C3H12Ag2Br2N6S3 (P2/c): calculated and measured properties

Volume. Calculations give 12.4 Å³/atom with r2SCAN+rVV10. In the lab it is 12.72 Å³/atom (100 K, diffraction).